DFT results

formula	space group	system	functional	remark	highest phonon wavenumber at q = 0 (without LO–TO splitting) [cm-1]	measured
Cs2PtCl2Br2	Pmm2	-3% biaxial strain in (001), no Poisson relaxation	DFT-HSE06	without LO-TO splitting	310	-
TaZn3	P-6m2	-	MACE-MPA-0 (machine-learned potential)	without LO-TO splitting	174	-
NaLiSe	R-3m	-	DFT-PBEsol	doubtful; without LO-TO splitting	375	-
Zr4CuZn	P4/mmm	on the lattice of Ti4CuZn	MACE-MPA-0 (machine-learned potential)	without LO-TO splitting	300	-
ordered CdSe0.5Te0.5	R3m	-	Stillinger-Weber (force field)	without LO-TO splitting	245	-
BaNbBiO6	P312	-	r2SCAN+D3(BJ)-ATM	without LO-TO splitting	692	-
Hf2SnS4Se2	P-3m1	-	r2SCAN+D3(BJ)-ATM	without LO-TO splitting	323	-
InGa2P3	Cmc21	+1.2% biaxial strain in the (100) plane	DFT-r2SCAN	without LO-TO splitting	373	-
ordered Cd0.2Zn0.8Se	R3m	-1.5% (0001) biaxial strain	DFT-PBEsol	without LO-TO splitting	243	-
NiCo2Ga3	P4/mmm	-	DFT-HSE06	without LO-TO splitting	254	-
NbIrCo	P63/mmc	-	PET-OMAD-S (machine-learned potential)	without LO-TO splitting	252	-
NbMo2SiC4	P3m1	-	DFT-r2SCAN	without LO-TO splitting	727	-
SrAsH	P21/m	+0.8% (010) biaxial strain	DFT-r2SCAN	without LO-TO splitting	1999	-
Li2TeF6	P-31m	-	DFT-r2SCAN	without LO-TO splitting	522	-
YNbAl4	F-43m	-	DFT-PBEsol	without LO-TO splitting	475	-
RuRh3	Pmmm	-	DFT-PBEsol	without LO-TO splitting	234	-
ceria (CeO2)	-	+0.5% (111) biaxial strain	DFT-r2SCAN	without LO-TO splitting	432	unstrained CeO2 (fluorite, Fm-3m): highest zone-centre phonon 465 cm⁻¹
TaPd2	Immm	+1.2% (001) biaxial strain	DFT-HSE06	without LO-TO splitting	210	-
La2PTe	R-3m	-	SevenNet-l3i5 (machine-learned potential)	without LO-TO splitting	232	-
Sr2ZrO3F2	P4/nmm	-	SevenNet-l3i5 (machine-learned potential)	without LO-TO splitting	711	-
ordered Cd0.2Hg0.4Zn0.4Te	R3m	at the lattice parameters of MgHg2Zn2Te5	DFT-r2SCAN	without LO-TO splitting	188	-
CaAg2GeS4	I222	-	DFT (LDA)	without LO-TO splitting	389	-
HfZrS2Te2	P-3m1	+1% biaxial strain in the (0001) plane	r2SCAN+rVV10	without LO-TO splitting	306	-
Lu3CuO6	P-1	-	r2SCAN+D4	without LO-TO splitting	654	-